- GeMgN2 (P3m1): PBEsol (remark: doubtful: the gap is so narrow that the bands may be crossed or inverted) computed direct band gap 0.099 eV; vs lab value: GeMgN2 (Pna21): band gap 4.28 eV (film, optical transmittance)
- ordered YSc0.5In0.25Ga0.25N2 (Pm): PBE electron effective mass 0.33 m_e
- LaScO3 (lanthanum scandium oxide) (R-3c), at 6 GPa: PBEsol hole effective mass (harmonic mean over directions) 0.809 m_e
- VTaC2 (P4/mmm): optB86b-vdW volume 10.2 Å^3/atom
- wurtzite AlSb, -1.2% isotropic strain within the (11-20) plane: PBE ε_⊥ (normal to the (11-20) plane) 0.794 %
- MgF2 (magnesium fluoride) (Imma), initial structure: Imma: PBE heat of formation -3.45 eV per atom; vs lab value: MgF2 (sellaite, P42/mnm): formation enthalpy -1124.2 kJ/mol (298 K)
- AsBaCdF (P4/nmm), cell parameters taken from BaCdPF: PBEsol (remark: doubtful) static relative permittivity 17.2
- BN (Fm-3m): MACE-MPA-0 (machine-learned potential) volume 5.3 Å^3/atom; vs lab value: BN (F-43m): volume 5.91 Å³/atom (diffraction)
- ordered WS1.5Se0.5 (P3m1), -1.2% isotropic strain within the (0001) plane: GFN1-xTB (tight binding) total energy per atom referenced to zero strain 3.715 meV per atom, average in-plane stress (tensile positive) -2.904 GPa
- AgZn intermetallic (P4/mmm), under +4.5% shear between [110] and [001]: PBEsol electronic density of states near the Fermi level (within about 0.2 eV) 0.241 states/eV per atom, average Fermi velocity 14.31 10⁵ m/s, total energy per atom referenced to zero strain 5.708 meV per atom, τ_shear 2.948 GPa
- InAl2P3 (indium aluminum phosphide) (Pmm2), -2.4% isotropic strain within the (010) plane: PBE lowest zone-center optical phonon frequency (negative if imaginary) 57.97 cm⁻¹
- Al3AsSb2 (P3m1): PBE electron effective mass 0.10 m_e